{"formula": "Cs4TlNbBr12", "sg": "No. 166", "xc": "PBE", "atomic volume [Å³/atom]": 40.7}
{"formula": "SrNi2Ge2O8", "sg": "No. 165", "xc": "PBE+U", "atomic volume [Å³/atom]": 15.6}
{"formula": "La2AgGa", "sg": "No. 123", "case": "at 6 GPa", "xc": "MACE-MPA-0 (machine-learned potential)", "atomic volume [Å³/atom]": 24.7}
{"formula": "ordered Sc0.5Al0.25In0.25N", "sg": "No. 65", "xc": "PBEsol", "atomic volume [Å³/atom]": 10.9}
{"formula": "YScInN3", "sg": "No. 156", "xc": "PET-OMat-S (machine-learned potential)", "atomic volume [Å³/atom]": 13.1}
{"formula": "CoNi3Ge2Si2", "sg": "No. 6", "xc": "PET-OMat-S (machine-learned potential)", "atomic volume [Å³/atom]": 12.8}
{"formula": "CsHSO4", "sg": "P21/c", "case": "-1% biaxial strain in the (100) plane", "xc": "PBE", "atomic volume [Å³/atom]": 17.4, "lab value": "unstrained CsHSO4 (P21/c): volume = 16.35 Å³/atom (diffraction)"}
{"formula": "ordered Sr0.5Ca0.5Zr0.5Ti0.5O3", "sg": "No. 85", "case": "-2.4% uniaxial strain along [110]", "xc": "PBE", "atomic volume [Å³/atom]": 12.6}
{"formula": "Hf5ZrN6", "sg": "No. 10", "xc": "r2SCAN", "atomic volume [Å³/atom]": 11.6}
{"formula": "Ti4O5", "sg": "No. 87", "xc": "PBE", "atomic volume [Å³/atom]": 10.2}
{"formula": "SrPd2As2", "sg": "No. 139", "xc": "SevenNet-0 (machine-learned potential)", "atomic volume [Å³/atom]": 20.5}
{"formula": "Na4SrSe2F2", "sg": "No. 123", "xc": "PET-MAD-S 1.6+D3(BJ) (machine-learned potential)", "atomic volume [Å³/atom]": 26.0}
{"formula": "ordered W0.5Mo0.5O2", "sg": "No. 187", "xc": "PBE+D3(BJ)", "atomic volume [Å³/atom]": 11.5}
{"formula": "SnHfSiO6", "sg": "No. 3", "case": "-2% biaxial strain in the (001) plane", "xc": "PBE", "atomic volume [Å³/atom]": 20.0}
{"formula": "ordered Ge0.5Sn0.5O2", "sg": "No. 14", "case": "-0.8% biaxial strain in the (001) plane", "xc": "PBE", "atomic volume [Å³/atom]": 11.0}
{"formula": "Sr3MgPtO6", "sg": "No. 167", "case": "+0.8% uniaxial strain along [1-100]", "xc": "LDA", "atomic volume [Å³/atom]": 13.0, "lab value": "unstrained Sr3MgPtO6 (R-3c): volume = 13.56 Å³/atom (293 K, diffraction)"}